Simulation summary

[VASP (PBEsol with hybrid band edges)] SiGe:Ga (20% Ge, N_Ga = 10^19.5 cm⁻³, T_growth = 600 °C): log₁₀ of the hole density in cm⁻³ = 19.50, log₁₀ of the concentration of compensating charges in cm⁻³ = 14.19, μ − μ_sat = 0.181 eV
[r2SCAN] ZnK4O3 in Cc, #9: formation energy per atom = -1.3 eV atom⁻¹
[PBEsol] Ni2NdAs2 in Pnma, #62: crystallographic density D_x = 8.13 g/cm3, DOS(E_F) = 0.38 per eV per atom
[the study of a defect (r2SCAN+rVV10, against HSE06's band edges, with one trapped carrier's self-interaction removed)] rubidium germanium tribromide in Pna21, #33, interstitial H: defect formation energy at mid-gap under the most favorable growth conditions = 1.28 eV
[PBE] CaB2 in P6/mmm, (11-21) surface: surface energy = 0.8 J m⁻²
[our DFT code (r2SCAN)] WS2, doped with 10^17 cm⁻³ Nb, grown at 700 °C with anion share 0: log₁₀ of the hole density in cm⁻³ = 16.80, acceptor level measured from the valence-band edge = 0.110 eV, μ − μ_sat = -0.977 eV
[HSE06, with the vacuum from r2SCAN+rVV10] ScWReO8 in P3m1, (11-20) surface: IP (HSE06) = 8.86 eV, HSE06 electron affinity = 4.28 eV
[VASP (PBE+U)] Ca–O in Al6Ga30N36: trap energy E_T − E_V = 0.3561 eV, temperature of the DLTS peak maximum = 177 K, photoluminescence (PL) transition energy = 2.76 eV, radiative C_n = 1.42 10⁻¹³ cm³/s
[r2SCAN] Pt2BaB2C in I4/mmm, #139: formation energy per atom = -0.4 eV atom⁻¹
[r2SCAN] MgRa3S3Br2 in P63/mcm, #193: crystallographic density D_x = 5.93 g/cm3, energy above the lowest-energy combination of other phases = 81 meV/atom, cohesion energy = 4.10 eV atom⁻¹
[r2SCAN] hafnium zirconate in P21, #4, (10-1) surface plane: surface energy = 1.7 J m⁻²
[VASP (PBEsol with hybrid band edges)] CuAlO2 containing 10^18.5 Mg atoms/cm³, grown at 900 °C, anion richness 1 (0 = anion-poor, 1 = anion-rich) and copper share 1: log₁₀ of the concentration of compensating charges in cm⁻³ = 17.4, μ − μ_sat = -0.434 eV
[HSE06+D3] BeGa2Se4 in I-4: calculated E_g = 3.0 eV
[r2SCAN+rVV10] Co2YB2 in I4/mmm, #139, (001) surface plane, another termination, nonmagnetic calculation: work function φ = 2.4 eV
[PBEsol] CeNiSn in Pnma (remark: the magnetic order is undecided): highest magnetic moment on any atom = 0.27 Bohr magnetons, saturation magnetization = 0.00 T, absolute value of the spin polarization at E_F = 0.0 %, energy gain of the FM state over the most stable alternative spin configuration = -1 meV per magnetic atom
[r2SCAN] Sn13Zr5O36 in P-1, #2: calculated E_g = 3.1 eV
[r2SCAN+rVV10] NiAs-type magnesium telluride in P63/mmc, #194: mean atomic volume = 26 Å3/atom [lab value: MgTe (P63mc): volume 32.42 Å³/atom (diffraction)]
[r2SCAN] Heusler PbPd2Y in Fm-3m, #225: crystallographic density D_x = 10.55 g/cm3, energy above the lowest-energy combination of other phases = 11 meV/atom, cohesion energy = 4.53 eV atom⁻¹, DOS(E_F) = 0.46 per eV per atom
[derived from our DFT code (HSE06), and from the study of doping limits (r2SCAN+rVV10, against HSE06's band edges)] TaAg3Se4 in P-43m, #215: separation of the n-type and p-type Fermi-level pinning energies = 1.24 eV
[r2SCAN] Mo6ScS8 in R-3, #148, (10-11) surface plane: surface energy = 0.5 J m⁻²
[r2SCAN] B2 rhodium aluminide, (110) surface plane: work function φ = 4.9 eV
[LDA] strontium dioxide in I4/mmm, #139, compare: structure: V_0 (LDA) = 13.01 Å3/atom, LDA formation energy = -2.256 eV atom⁻¹ [lab value: volume 13.76 Å³/atom (diffraction), formation enthalpy -153.6 kcal/mol (298 K)]
[our DFT code (PBE-D4)] AFI-AlPO4 (370 K, 5 bar), N2 containing 10% SF6: selectivity = 313
[our DFT code (r2SCAN)] 500 °C-annealed GaAs with a GaP content of 20% and magnesium doping of 10^18.9 cm⁻³ (growth conditions: 1000 °C, anion share 0.8, 10^−2 bar hydrogen) (remark: in holes, at the solubility limit): log10 doping limit (cm⁻³) = 19.79